DFT results

formula & symmetry & case & expt. & theory & remark & result \\
\hline
FeAlSn & I4mm & in the FeAlGe lattice & - & SevenNet-0 (machine-learned potential) & - & arithmetic mean of the Voigt and Reuss shear moduli 54.74 GPa; Young's modulus E in the Hill approximation 155.3 GPa; elastic tensor component C11 333.2 GPa; elastic tensor component C12 288.7 GPa; elastic tensor component C13 309.9 GPa; elastic tensor component C33 426.3 GPa \\
AlBSb₂ & R3m & - & - & PET-MAD-S 1.6 (machine-learned potential) & - & arithmetic mean of the Voigt and Reuss shear moduli 41.01 GPa; Young's modulus E in the Hill approximation 102.2 GPa; elastic tensor component C11 119.3 GPa; elastic tensor component C12 34.59 GPa; elastic tensor component C13 34.84 GPa; elastic tensor component C33 162.6 GPa \\
PuSi₂ & Cmmm & - & - & PET-OMat-S (machine-learned potential) & - & arithmetic mean of the Voigt and Reuss shear moduli 54.80 GPa; Young's modulus E in the Hill approximation 133.8 GPa; maximum zone-centre phonon frequency ω_max of the modelled cell 444.6 cm^-1; Poisson's ratio (Hill) 0.221; polycrystalline P-wave velocity 4.120 km/s; isotropic aggregate VS 2.466 km/s \\
CdTe & R3m & - & CdTe (F-43m): shear modulus 14.2 GPa; CdTe (cubic, F-43m): Young's modulus 36.52 GPa & LDA & - & arithmetic mean of the Voigt and Reuss shear moduli 14.97 GPa; Young's modulus E in the Hill approximation 40.44 GPa; elastic tensor component C11 66.44 GPa; elastic tensor component C12 36.88 GPa; elastic tensor component C13 30.71 GPa \\
In₂CrO₆ & I4̄2m & in the In₂MoO₆ lattice & - & r²SCAN & - & arithmetic mean of the Voigt and Reuss shear moduli 40.42 GPa; Young's modulus E in the Hill approximation 109.0 GPa; elastic tensor component C11 170.0 GPa; elastic tensor component C12 110.9 GPa; elastic tensor component C13 77.01 GPa \\
Cd₃Zn₄S₃Te₄ & R3m & - & - & Stillinger-Weber (force field) & - & arithmetic mean of the Voigt and Reuss shear moduli 27.24 GPa; Young's modulus E in the Hill approximation 72.06 GPa; elastic tensor component C11 110.3 GPa; elastic tensor component C12 51.79 GPa; elastic tensor component C13 44.85 GPa; elastic tensor component C33 106.0 GPa \\
Li₂MgPbS₄ & I4̄ & - & - & PET-MAD-S 1.6 (machine-learned potential) & - & arithmetic mean of the Voigt and Reuss shear moduli 17.16 GPa; Young's modulus E in the Hill approximation 44.53 GPa; elastic tensor component C11 47.96 GPa; elastic tensor component C12 27.68 GPa; elastic tensor component C13 31.91 GPa; elastic tensor component C33 52.71 GPa \\
PdHg₆ & R3̄m & - & - & PET-OMat-S (machine-learned potential) & - & arithmetic mean of the Voigt and Reuss shear moduli 1.91 GPa; Young's modulus E in the Hill approximation 5.42 GPa; elastic tensor component C11 11.71 GPa; elastic tensor component C12 8.40 GPa; elastic tensor component C13 8.65 GPa; elastic tensor component C33 30.31 GPa \\
ScZr₄TiPb₄ & P4/m & - & - & PET-OMat-S (machine-learned potential) & - & arithmetic mean of the Voigt and Reuss shear moduli 49.23 GPa; Young's modulus E in the Hill approximation 125.0 GPa; elastic tensor component C11 142.2 GPa; elastic tensor component C12 64.12 GPa; elastic tensor component C13 66.14 GPa; elastic tensor component C33 138.2 GPa \\
Cr₂VNb₂N₅ & P1̄ & P1̄ ordering & - & MACE-MPA-0 (machine-learned potential) & - & arithmetic mean of the Voigt and Reuss shear moduli 87.41 GPa; Young's modulus E in the Hill approximation 233.8 GPa; maximum zone-centre phonon frequency ω_max of the modelled cell 556.8 cm^-1; energy per atom referenced to the C2/m atomic arrangement -25.75 meV atom⁻¹; Poisson's ratio (Hill) 0.337; polycrystalline P-wave velocity 7.075 km/s \\
Mo₂Nb₂CN & P3m1 & - & - & MACE-MPA-0 (machine-learned potential) & - & arithmetic mean of the Voigt and Reuss shear moduli 83.15 GPa; Young's modulus E in the Hill approximation 226.4 GPa; elastic tensor component C11 420.2 GPa; elastic tensor component C12 175.4 GPa; elastic tensor component C13 206.0 GPa; elastic tensor component C33 432.2 GPa \\
ordered Hf₀.₇₅Zr₀.₂₅O₂ & Cm & - & - & SevenNet-0+D3(BJ) (machine-learned potential) & - & arithmetic mean of the Voigt and Reuss shear moduli 83.74 GPa; Young's modulus E in the Hill approximation 219.5 GPa; maximum zone-centre phonon frequency ω_max of the modelled cell 666.3 cm^-1; energy per atom referenced to the Pm atomic arrangement 0.158 meV atom⁻¹; Poisson's ratio (Hill) 0.311; polycrystalline P-wave velocity 5.399 km/s \\
MnCo₂B₄ & Immm & - & - & PBEsol & - & arithmetic mean of the Voigt and Reuss shear moduli 166.1 GPa; Young's modulus E in the Hill approximation 422.6 GPa; Poisson's ratio (Hill) 0.273; polycrystalline P-wave velocity 8.794 km/s; isotropic aggregate VS 4.917 km/s; elastic-constant Debye temperature TD 833.9 K \\
ordered In₀.₇₅Ga₀.₂₅P₀.₇₅Sb₀.₂₅ & Amm2 & - & - & PBEsol & - & arithmetic mean of the Voigt and Reuss shear moduli 31.43 GPa; Young's modulus E in the Hill approximation 80.66 GPa; Poisson's ratio (Hill) 0.283; Vickers hardness HV from an empirical formula 4.746 GPa; polycrystalline P-wave velocity 4.557 km/s; isotropic aggregate VS 2.507 km/s \\
BaPbHgO₂Cl₂ & Cm & - & - & MACE-MPA-0 (machine-learned potential) & - & arithmetic mean of the Voigt and Reuss shear moduli 11.90 GPa; Young's modulus E in the Hill approximation 31.46 GPa; Poisson's ratio (Hill) 0.322; polycrystalline P-wave velocity 2.707 km/s; isotropic aggregate VS 1.388 km/s; elastic-constant Debye temperature TD 158.6 K \\
LiAgHgSnS3Te & Cm & - & - & PET-OMat-S (machine-learned potential) & - & arithmetic mean of the Voigt and Reuss shear moduli 12.35 GPa; Young's modulus E in the Hill approximation 32.86 GPa; maximum zone-centre phonon frequency ω_max of the modelled cell 383.7 cm^-1; energy per atom referenced to the P1 atomic arrangement 33.63 meV atom⁻¹; Poisson's ratio (Hill) 0.331; polycrystalline P-wave velocity 3.098 km/s \\
TaNi₄ & I4/m & - & - & MACE-MPA-0 (machine-learned potential) & - & arithmetic mean of the Voigt and Reuss shear moduli 78.35 GPa; Young's modulus E in the Hill approximation 207.7 GPa; elastic tensor component C11 280.0 GPa; elastic tensor component C12 146.6 GPa; elastic tensor component C13 170.2 GPa; elastic tensor component C33 253.3 GPa \\
Ca4ZnPb2 & R-3m & on the lattice of Ca4HgPb2 & - & PBEsol & - & arithmetic mean of the Voigt and Reuss shear moduli 22.66 GPa; Young's modulus E in the Hill approximation 54.54 GPa; elastic tensor component C11 61.95 GPa; elastic tensor component C12 15.97 GPa; elastic tensor component C13 14.81 GPa; elastic tensor component C33 60.96 GPa \\
Mn3Fe2Pd & P3m1 & on the lattice of Mn3Fe2Ni & - & PET-OMat-S (machine-learned potential) & - & arithmetic mean of the Voigt and Reuss shear moduli 113.7 GPa; Young's modulus E in the Hill approximation 289.3 GPa; elastic tensor component C11 441.2 GPa; elastic tensor component C12 158.1 GPa; elastic tensor component C13 77.27 GPa; elastic tensor component C33 412.2 GPa \\
hcp Ni & P6₃/mmc & - & Ni (Fm-3m): shear modulus 77 GPa (approximate), Young's modulus 206 GPa (293 K) & SevenNet-0 (machine-learned potential) & - & arithmetic mean of the Voigt and Reuss shear moduli 85.51 GPa; Young's modulus E in the Hill approximation 226.6 GPa; elastic tensor component C11 344.2 GPa; elastic tensor component C12 174.2 GPa; elastic tensor component C13 130.4 GPa; elastic tensor component C33 384.0 GPa \\
Ti & P6/mmm & - & shear modulus 60 GPa (polycrystal, resonant ultrasound), Young's modulus 152 GPa (polycrystal, resonant ultrasound), C11 178.9 GPa (300 K, measured polycrystal stiffness), C12 90.2 GPa (300 K, measured polycrystal stiffness), C13 60.8 GPa (300 K, measured polycrystal stiffness), C33 228.4 GPa (300 K, measured polycrystal stiffness) & PET-OMat-S (machine-learned potential) & - & arithmetic mean of the Voigt and Reuss shear moduli 62.95 GPa; Young's modulus E in the Hill approximation 157.7 GPa; elastic tensor component C11 203.0 GPa; elastic tensor component C12 85.94 GPa; elastic tensor component C13 29.12 GPa; elastic tensor component C33 259.4 GPa \\
Sn₂Zr₂O & P4/mmm & - & - & SevenNet-0 (machine-learned potential) & doubtful: the cell is unstable against strain in DFT & arithmetic mean of the Voigt and Reuss shear moduli 36.43 GPa; Young's modulus E in the Hill approximation 96.93 GPa; elastic tensor component C11 265.7 GPa; elastic tensor component C12 125.7 GPa; elastic tensor component C13 42.44 GPa; elastic tensor component C33 84.28 GPa \\
ordered ScSe₀.₂Te₀.₈ & R3̄m & - & - & MACE-MPA-0 (machine-learned potential) & - & arithmetic mean of the Voigt and Reuss shear moduli 29.08 GPa; Young's modulus E in the Hill approximation 75.35 GPa; elastic tensor component C11 98.94 GPa; elastic tensor component C12 32.52 GPa; elastic tensor component C13 51.69 GPa; elastic tensor component C33 83.72 GPa \\
Al2SbBi & P-4m2 & on the lattice of Ga2SbBi & - & r²SCAN & - & arithmetic mean of the Voigt and Reuss shear moduli 29.57 GPa; Young's modulus E in the Hill approximation 74.86 GPa; elastic tensor component C11 98.41 GPa; elastic tensor component C12 21.94 GPa; elastic tensor component C13 39.71 GPa \\
Ga2AlSb2P & Imm2 & - & - & PET-MAD-S 1.6 (machine-learned potential) & - & arithmetic mean of the Voigt and Reuss shear moduli 35.56 GPa; Young's modulus E in the Hill approximation 88.77 GPa; Poisson's ratio (Hill) 0.248; Vickers hardness HV from an empirical formula 5.370 GPa; polycrystalline P-wave velocity 4.736 km/s; isotropic aggregate VS 2.741 km/s \\
Ca₂In & P6̄2m & - & - & PET-OMAD-S (machine-learned potential) & - & arithmetic mean of the Voigt and Reuss shear moduli 14.76 GPa; Young's modulus E in the Hill approximation 37.77 GPa; elastic tensor component C11 51.74 GPa; elastic tensor component C12 18.45 GPa; elastic tensor component C13 22.91 GPa; elastic tensor component C33 31.03 GPa \\
MgCeRu₂P₂ & P3̄m1 & - & - & PET-OMat-S (machine-learned potential) & - & arithmetic mean of the Voigt and Reuss shear moduli 70.35 GPa; Young's modulus E in the Hill approximation 178.7 GPa; elastic tensor component C11 246.0 GPa; elastic tensor component C12 87.82 GPa; elastic tensor component C13 74.70 GPa; elastic tensor component C33 205.8 GPa \\
C₇H₃F₂N & P2₁/m & - & - & PET-MAD-S 1.6+D3(BJ) (machine-learned potential) & - & arithmetic mean of the Voigt and Reuss shear moduli 4.77 GPa; Young's modulus E in the Hill approximation 12.43 GPa; Poisson's ratio (Hill) 0.302 \\
Ta4V5 & P-3m1 & on the lattice of Ta4Nb5 & - & r²SCAN & doubtful & arithmetic mean of the Voigt and Reuss shear moduli 40.47 GPa; Young's modulus E in the Hill approximation 103.8 GPa; elastic tensor component C11 134.8 GPa; elastic tensor component C12 53.63 GPa; elastic tensor component C13 48.60 GPa; elastic tensor component C33 142.6 GPa \\
C₂₈H₂₆Sn₂ & P1̄ & - & - & rVV10 & - & arithmetic mean of the Voigt and Reuss shear moduli 5.27 GPa; Young's modulus E in the Hill approximation 13.76 GPa; Poisson's ratio (Hill) 0.305 \\
Pt₅Ti₂Al₇ & Cmmm & - & - & EAM (force field) & doubtful: it relaxed to a cell whose proportions differ from the given one's by over 8% & arithmetic mean of the Voigt and Reuss shear moduli 41.91 GPa; Young's modulus E in the Hill approximation 115.2 GPa; Poisson's ratio (Hill) 0.374; polycrystalline P-wave velocity 4.666 km/s; isotropic aggregate VS 2.093 km/s; elastic-constant Debye temperature TD 281.2 K \\
Y₂C₃N₆ & C2/m & - & - & PET-OMat-S (machine-learned potential) & - & arithmetic mean of the Voigt and Reuss shear moduli 45.33 GPa; Young's modulus E in the Hill approximation 117.9 GPa; Poisson's ratio (Hill) 0.300; polycrystalline P-wave velocity 6.772 km/s; isotropic aggregate VS 3.618 km/s; elastic-constant Debye temperature TD 511.9 K \\